Calculated properties

Formula; Space group; Theory; Remark; Result; experimental value
MnCr2WO8; Imm2; r2SCAN+U; -; "maximum on-site magnetic moment 2.57 μB; saturation magnetic polarisation Js 0.00 T; energy of the lowest non-ferromagnetic order relative to the ferromagnetic state -19 meV per magnetic atom"; -
CeNi5As3; Cmcm; r2SCAN; -; "maximum on-site magnetic moment 1.02 μB; unsigned degree of spin polarisation at EF 0.0 %"; -
indium manganite (MnInO3); R3; r2SCAN+U; -; "maximum on-site magnetic moment 3.97 μB; saturation magnetic polarisation Js 0.82 T; energy of the lowest non-ferromagnetic order relative to the ferromagnetic state 37 meV per magnetic atom"; MnInO3 (P63cm): ordered moment = 3.25 μB (for Mn, at 1.5 K, by neutron diffraction, on a powder)
BaSrCo2O5; Pmmm; r2SCANh; -; "maximum on-site magnetic moment 2.84 μB; saturation magnetic polarisation Js 0.00 T; energy of the lowest non-ferromagnetic order relative to the ferromagnetic state -329 meV per magnetic atom"; -
ZnMn; Pmma; r2SCAN; -; "maximum on-site magnetic moment 3.80 μB; saturation magnetic polarisation Js 0.00 T; unsigned degree of spin polarisation at EF 0.0 %; energy of the lowest non-ferromagnetic order relative to the ferromagnetic state -33 meV per magnetic atom"; Mn0.50Zn0.50 (alloy, β1, CsCl type, Pm-3m): ordered moment = 3.4 μB (for Mn, canted, total Mn moment, neutron diffraction)
BaMnCO3F2; P63/m; r2SCAN+rVV10; -; "maximum on-site magnetic moment 4.09 μB; saturation magnetic polarisation Js 0.00 T; energy of the lowest non-ferromagnetic order relative to the ferromagnetic state -13 meV per magnetic atom"; -
Mn3Pb2O8; C2/m; PBE; -; "maximum on-site magnetic moment 2.37 μB; saturation magnetic polarisation Js 0.00 T; energy of the lowest non-ferromagnetic order relative to the ferromagnetic state -24 meV per magnetic atom"; -
rubidium ferrite (RbFeO2); Pna21; r2SCAN+U; -; "maximum on-site magnetic moment 3.67 μB; saturation magnetic polarisation Js 0.00 T; energy of the lowest non-ferromagnetic order relative to the ferromagnetic state -332.7 meV per magnetic atom"; RbFeO2 (Pbca): ordered moment = 3.925 μB (for Fe, neutron powder diffraction)
PbGdLi; P63mc; r2SCAN; -; "maximum on-site magnetic moment 7.23 μB; saturation magnetic polarisation Js 0.00 T; unsigned degree of spin polarisation at EF 0.0 %; energy of the lowest non-ferromagnetic order relative to the ferromagnetic state -17 meV per magnetic atom"; -
CsFeTiO4; Pmma; r2SCAN+U; -; "maximum on-site magnetic moment 3.65 μB; saturation magnetic polarisation Js 0.00 T; energy of the lowest non-ferromagnetic order relative to the ferromagnetic state -256 meV per magnetic atom"; -
Pd3MnK4F12; P-1; HSE06; -; "maximum on-site magnetic moment 4.20 μB; saturation magnetic polarisation Js 0.11 T"; -
lithium ferrite (LiFe5O8); R-3m; HSE06; -; "maximum on-site magnetic moment 3.99 μB; saturation magnetic polarisation Js 0.41 T; energy of the lowest non-ferromagnetic order relative to the ferromagnetic state -251 meV per magnetic atom"; LiFe5O8 (P4332): saturation magnetisation = 0.39 T (saturation)
TiLuSi; P4/nmm; r2SCAN; -; "maximum on-site magnetic moment 0.67 μB; saturation magnetic polarisation Js 0.11 T; unsigned degree of spin polarisation at EF 29 %; energy of the lowest non-ferromagnetic order relative to the ferromagnetic state 13 meV per magnetic atom"; -
Be2MnF6; I-42m; PBE; -; "maximum on-site magnetic moment 4.03 μB; saturation magnetic polarisation Js 0.00 T; energy of the lowest non-ferromagnetic order relative to the ferromagnetic state -1 meV per magnetic atom"; -
KFe2F7; Cmc21; r2SCAN+U; -; "maximum on-site magnetic moment 4.09 μB; saturation magnetic polarisation Js 0.00 T; energy of the lowest non-ferromagnetic order relative to the ferromagnetic state -119 meV per magnetic atom"; -
GaNiNd2O6; P-1; r2SCAN+U; 4f moments left out; "maximum on-site magnetic moment 1.05 μB; saturation magnetic polarisation Js 0.10 T; energy of the lowest non-ferromagnetic order relative to the ferromagnetic state 8 meV per magnetic atom"; -
Co3Ni2Mg5O9; Pmm2; r2SCAN; -; "maximum on-site magnetic moment 2.25 μB; saturation magnetic polarisation Js 0.00 T; unsigned degree of spin polarisation at EF 0.0 %"; -
LiTlCoS2; Imma; r2SCAN; -; "maximum on-site magnetic moment 2.18 μB; saturation magnetic polarisation Js 0.00 T; energy of the lowest non-ferromagnetic order relative to the ferromagnetic state -137 meV per magnetic atom"; -
Ni3Co2Pr; Pmma; r2SCAN; 4f moments left out; "maximum on-site magnetic moment 1.75 μB; saturation magnetic polarisation Js 0.59 T; unsigned degree of spin polarisation at EF 44 %"; -
Co3GdB2; P6/mmm; PBE; -; "maximum on-site magnetic moment 6.93 μB; saturation magnetic polarisation Js 1.23 T; unsigned degree of spin polarisation at EF 7 %; energy of the lowest non-ferromagnetic order relative to the ferromagnetic state 3 meV per magnetic atom"; net moment = 1.09 μB/atom (extrapolated to 0 K and infinite field, at 4.2 K, by magnetometry, on a polycrystal)
CsCrSe2O8; P-3; r2SCAN; -; "maximum on-site magnetic moment 2.41 μB; saturation magnetic polarisation Js 0.00 T; energy of the lowest non-ferromagnetic order relative to the ferromagnetic state -1 meV per magnetic atom"; -
Fe2TlSe2; Cmcm; r2SCAN; the magnetic order is undecided; "maximum on-site magnetic moment 3.04 μB; saturation magnetic polarisation Js 0.00 T"; -
WZrNiO6; P312; r2SCAN+U; -; "maximum on-site magnetic moment 1.75 μB; saturation magnetic polarisation Js 0.00 T; energy of the lowest non-ferromagnetic order relative to the ferromagnetic state -2.7 meV per magnetic atom"; -
Cs2AgMoCl6; Fm-3m; r2SCAN; -; "maximum on-site magnetic moment 2.08 μB; saturation magnetic polarisation Js 0.00 T; energy of the lowest non-ferromagnetic order relative to the ferromagnetic state -3 meV per magnetic atom"; -